r²SCAN run on PbTaSe2(11-20) [P-6m2, #187], 3.5 Å thick film finished: calculated electronic band gap = 0.0 eV [experiment: bulk PbTaSe2 (P-6m2): band gap 0 eV (a metal, no gap)]